Computed values

* RhPt2Sn (No. 123), uniaxial strain ∥ [110]: -1.2%: DFT (r2SCAN) (remark: without LO-TO splitting) ω_max(Γ) 202 1/cm
* NbSe2Br2 (C2/m), on the lattice of NbSe2I2: PET-OMAD-S+D3(BJ) (machine-learned potential) (remark: doubtful: it relaxed to a cell whose proportions differ from the given one's by over 8%; without LO-TO splitting) ω_max(Γ) 331 1/cm
* rock-salt ZnO (Fm-3m): DFT (PBEsol) (remark: without LO-TO splitting) ω_max(Γ) 236 1/cm [measured: ZnO (P63mc): highest zone-centre phonon = 552 cm⁻¹ (the silent B1 mode, at 10 K, by inelastic neutron scattering, on a single crystal)]
* BaCd2AgZn (No. 107): DFT (r2SCAN) (remark: without LO-TO splitting) ω_max(Γ) 134 1/cm
* 1T-tantalum disulphide: r2SCAN+D3(BJ) (remark: without LO-TO splitting) ω_max(Γ) 382 1/cm [measured: TaS2 (2H, P63/mmc): highest zone-centre phonon = 400 cm⁻¹ (Raman spectroscopy)]
* CaAlPO (No. 186): DFT (r2SCAN) (remark: without LO-TO splitting) ω_max(Γ) 807 1/cm
* ZrNiGeSi (No. 31): DFT (PBEsol) (remark: without LO-TO splitting) ω_max(Γ) 356 1/cm
* PbCd3Se2Te2 (No. 8), using the PbGe3Se2Te2 cell parameters: DFT (PBEsol) (remark: without LO-TO splitting) ω_max(Γ) 141 1/cm
* NiO2F2 (No. 2), uniaxial strain ∥ [010]: -2.4%: rVV10 (remark: without LO-TO splitting) ω_max(Γ) 1183 1/cm
* Al4BAs5 (No. 160): DFT (PBEsol) (remark: without LO-TO splitting) ω_max(Γ) 624 1/cm
* NaCd2GaO4 (No. 121), using the AgCd2GaO4 cell parameters: DFT (PBEsol) (remark: without LO-TO splitting) ω_max(Γ) 614 1/cm
* zinc monosulfide (No. 186): DFT (PBEsol) (remark: without LO-TO splitting) ω_max(Γ) 339 1/cm [measured: ZnS (F-43m): highest zone-centre phonon = 277 cm⁻¹ (Raman scattering at room temperature)]